Simulation summary

| crystal | space group | method | remark | calculated band gap E$_{g}$ [eV] | experimental value |
|---|---|---|---|---|---|
| F$_{5}$Mg$_{2}$Na | Cmcm, No. 63 | HSE06 | - | 8.49 | - |
| Cs2NaScI6 | Fm-3m | HSE06 | - | 3.37 | optical gap = 3.1 eV (powder, diffuse reflectance) |
| angelellite (Fe4O3(AsO4)2) | P-1 | r2SCAN+U | - | 2.40 | - |
| sphalerite-type CdTe | - | an optimally tuned hybrid with spin-orbit coupling | - | 1.61 | band gap = 1.45 eV (298 K) |
| AgC$_{2}$O$_{2}$ | P2$_{1}$/c, No. 14 | HSE06 | - | 2.78 | - |
| CsTmCdTe3 | Cmcm | HSE06 | 4f levels left out | 2.20 | band gap = 2.01 eV (orthorhombic) |
| HgTe$_{2}$Tl$_{5}$ | Pbam, No. 55 | HSE06 | - | 0.00 | - |
| Be$_{3}$Te$_{4}$Zn | I-42m, No. 121 | HSE06 | - | 2.72 | - |
| Cu2GaBS4 | I-4 | DD-RSH-CAM with spin-orbit coupling | - | 3.53 | - |
| Mg$_{2}$N$_{2}$Sr | P-3m1, No. 164 | r2SCANh | - | 3.06 | - |
| GeNb$_{2}$O$_{6}$ | C2/c, No. 15 | DD-r2SCANH with spin-orbit coupling | - | 3.08 | - |
| double perovskite AlO$_{6}$Sr$_{2}$Ta | - | HSE06 | - | 5.22 | - |